Simulation summary

HSE gives ordered Rb0.75Li0.25I2 (space group Cm) a calculated energy band gap of 1.87 eV.
HSE gives PbLa2SnO6 (space group R3) a calculated energy band gap of 3.80 eV.
HSE gives cubic Sr2Si (space group Fm-3m) a calculated energy band gap of 0.78 eV.
DD-PBE0 predicts that Y2Se2Te (space group P-3m1) (lattice fixed to that of Y2S2Te) has a calculated energy band gap of 1.60 eV.
HISS+SOC gives Nb2N (space group Pnnm) a calculated energy band gap of 0.00 eV. Experiment gives Nb2N (phase not stated) a band gap of 0 eV (a metal, no gap).
LDA (VWN) predicts that B20 NiSi (space group P213) (-3% biaxial strain in the (001) plane) has a calculated energy band gap of 0.00 eV. Experimentally, unstrained NiSi (Pnma) has a band gap of 0 eV (a metal, no gap).
HSE gives LaPdAsF (space group P4/nmm) a calculated energy band gap of 0.00 eV.
DFT-LDA predicts that Mn2CoIn (space group F-43m) (-0.5% biaxial strain in the (111) plane) (remark: not the ground state) has a calculated energy band gap of 0.00 eV.
r2SCAN0 predicts that Al3InSnO8 (space group Cm) has a calculated energy band gap of 5.89 eV.
HSE predicts that RhCuAl2 (space group P63mc) has a calculated energy band gap of 0.00 eV.
HSE gives Ca3PbGa4O10 (space group P1) a calculated energy band gap of 3.39 eV.
HSE predicts that Si4Ge3C (space group Cm) has a calculated energy band gap of 0.00 eV.
HISS gives Ga2Te3 (space group I41md) ((001) biaxial strain, ε = -0.75%) a calculated energy band gap of 1.88 eV. Experiment gives unstrained Ga2Te3 (sphalerite, F-43m) a band gap of 1.35 eV (298 K).
HSE predicts that Cs4Au2PSb (space group Amm2) has a calculated energy band gap of 1.58 eV.
GW (G0W0 from HSE06) predicts that ordered Sr0.5Ca0.5O (space group I41/amd) has a calculated energy band gap of 5.97 eV.
r2SCAN-L predicts that TaSi3CGe3 (space group R3m) has a calculated energy band gap of 0.00 eV.
rVV10 predicts that Ag2BrICl2 (space group P1) has a calculated energy band gap of 0.00 eV.
rMGGAC predicts that Ga2Al5As7 (space group R3m) has a calculated energy band gap of 2.07 eV.
HSE gives In2TeS (space group Pmn21) (-1% uniaxial strain along [001]) a calculated energy band gap of 1.91 eV.
GGA-PBEsol gives Li2PbGeS4 (space group I-42m) (under uniaxial strain of +2.4% in the [001] direction, other dimensions fixed) a calculated energy band gap of 2.12 eV. When unstrained Li2PbGeS4 (I-42m) is measured, the optical gap is 2.41 eV (reported as an indirect gap, at an unstated temperature).
HSE predicts that ZnSnAs2 (space group R3m) has a calculated energy band gap of 0.00 eV. Experimentally, ZnSnAs2 (I-42d) has a band gap of 0.75 eV.
DFT-LDA predicts that Mo2S2SeTe (space group P1) has a calculated energy band gap of 0.60 eV.
r2SCAN+rVV10 predicts that LaLuIr4B4N2 (space group Cmmm) has a calculated energy band gap of 0.00 eV.
GGA-PBEsol gives LiN3 (space group C2/m) a calculated energy band gap of 3.67 eV.